Calculated properties

When a neutral O-site vacancy (V_O) (5-fold site) in Ba2AgSbO6 (I4/m) (periodic cell with 50 atoms) is calculated with DFT-LDA (remark: doubtful), the calculated largest energy gap near the Fermi level is 0.813 eV. We ran r2SCANh on Sn substituting for Si in K2NiF4-type Ca2SiO4 (I4/mmm) (1 in 9) and found that its calculated largest energy gap near the Fermi level is 5.839 eV and its calculated E_LUMO − E_HOMO is 5.839 eV. We ran hybrid DFT (HSE06) on In substituting for Zn in Cd2ZnWO6 (P21/c) (1 in 4) and found that its calculated largest energy gap near the Fermi level is 3.926 eV and its calculated E_LUMO − E_HOMO is 0.000 eV. We ran GW (G₀W₀@r2SCAN) on ordered Ge0.2Si0.8O2 (F222) and found that its calculated largest energy gap near the Fermi level is 9.102 eV and its calculated E_LUMO − E_HOMO is 9.102 eV. When a neutral Si-site vacancy (V_Si) in SrAlSiN3 (P2_1) (periodic cell with 48 atoms) is calculated with hybrid DFT (HSE06), the calculated largest energy gap near the Fermi level is 2.140 eV, the calculated E_LUMO − E_HOMO is 0.675 eV, the net μ_spin per cell is 4 μ_B and the highest spin magnetic moment among all atomic sites is 0.554 μ_B. We ran DD-r2SCANH on Pb5CdS3Se3 (Pmm2) and found that its calculated largest energy gap near the Fermi level is 0.795 eV and its calculated E_LUMO − E_HOMO is 0.795 eV. When a two-dimensional (2D) nanosheet of ordered MoSSe0.5Te0.5 is calculated with hybrid DFT (HSE06), the calculated largest energy gap near the Fermi level is 1.822 eV and the calculated E_LUMO − E_HOMO is 1.822 eV. When Sr-site Lu (Lu_Sr) in Sr-åkermanite (distrontium magnesium disilicate) (1/8 substitution) is calculated with hybrid DFT (HSE06), the calculated largest energy gap near the Fermi level is 5.989 eV and the calculated E_LUMO − E_HOMO is 0.000 eV. When undoped Sr2MgSi2O7 (P-421m) is measured, the optical gap is 7.0 eV (roughly, between 10 K and room temperature, from the excitation spectra of Eu²⁺).